Simulation summary

[G0W0 from r²SCAN] sodium aluminum telluride (NaAlTe₂) in Pna2₁, against: water: one-shot GW band gap = 3.74 eV
[G0W0 from r²SCAN] sodium bismuth niobium fluoride (Na₆BiNb₅F₃₆) in P1: one-shot GW band gap = 7.36 eV
[G0W0 from r²SCAN] zinc phosphide (ZnP₂) in P4₁2₁2: one-shot GW band gap = 2.24 eV; vs measured: band gap = 2.22 eV (roughly, an indirect gap, at 4.2 K, by optical absorption, on a single crystal)
[G0W0 from r²SCAN] GaOF in Pmmn: one-shot GW band gap = 6.18 eV